Computed values

* tetragonal TaWCo6 in P4/mmm: DFT (PBEsol) formation energy from the elements -0.20 eV atom⁻¹
* trigonal WTiCN in P-3m1, biaxial ε∥ = -1.5%, (0001) plane: DFT (PBE) DOS at the Fermi level 0.678 states/eV per atom
* fluorite-type CoSi2 in Fm-3m, +1.6% biaxial strain in the (001) plane: DFT (PBEsol) atomic volume 12.7 Å3/atom [experiment: unstrained CoSi2 (Fm-3m): volume = 12.87 Å³/atom (diffraction)]
* TiAl3-type TaGa3: DFT (PBEsol) unit cell dimension a 3.792 Å, unit cell dimension c 8.658 Å, mass per unit volume 10.41 g/cm³, avg. NN distance rNN 2.681 Å, shortest Ga–neighbor distance in the first coordination shell 2.681 Å, longest Ga bond length in the first coordination shell 2.877 Å [experiment: a = 3.79, c = 8.94 Å (diffraction)]
* monoclinic BaNiAlF7 in C2/c: PBE+U unit cell dimension a 9.367 Å, b lattice parameter 9.347 Å, unit cell dimension c 7.373 Å, angle between the a and c axes of the conventional cell 122.5 deg
* trigonal ordered AlP0.5As0.5 in P3m1: DFT-LDA atomic volume 21.1 Å3/atom
* tetragonal In4PAsSb2 in I-4, biaxial ε∥ = +1.5%, (001) plane: PET-OMat-S (machine-learned potential) atomic volume 32.4 Å3/atom
* K2LaLuS4 in C2/m: DFT (PBE) formation energy from the elements -1.88 eV atom⁻¹
* trigonal LaLuSc2O6 in P-3m1: r2SCAN meta-GGA formation energy from the elements -3.79 eV atom⁻¹
* trigonal MgMn5S3Se3 in P3m1, biaxial ε∥ = +1.5%, (10-10) plane: MACE-MPA-0 (machine-learned potential) elastic strain energy 1.921 meV atom⁻¹, average in-plane stress (σxx + σyy)/2 (tensile > 0) 0.847 GPa
* monoclinic Ag2PbO2 (silver plumbite) in C2/c, under uniaxial strain of -1% in the [100] direction: DFT (PBE) unit cell dimension a 8.710 Å, b lattice parameter 9.155 Å, unit cell dimension c 6.217 Å, mass per unit volume 8.112 g/cm³, avg. NN distance rNN 2.138 Å, shortest Pb–neighbor distance in the first coordination shell 2.275 Å [experiment: Ag2PbO2 (C2/c): b = 8.704 Å (crystal structure refinement, on the paper's own axes)]
* monoclinic VOs6B3 in Cm: DFT (PBE) formation energy from the elements -0.09 eV atom⁻¹
* rhombohedral NaNbO3 (sodium niobate) in R3c, biaxial ε∥ = +0.8%, (0001) plane: PW91 calculated bandgap 2.71 eV [experiment: unstrained NaNbO3 (orthorhombic perovskite, Pbcm): band gap = 3.45 eV]
* tetragonal LuSH in P4/nmm, at the lattice parameters of LaSH: LDA (VWN) calculated Eg (direct) 0.924 eV
* tetragonal Zn6STe5 in P-4m2: Stillinger-Weber (force field) atomic volume 26.8 Å3/atom
* FeS, sheet, +1.5% uniaxial strain in its plane, at right angles to a shortest lattice vector: r2SCAN meta-GGA N(E) within ~0.2 eV of EF 0.443 states/eV per atom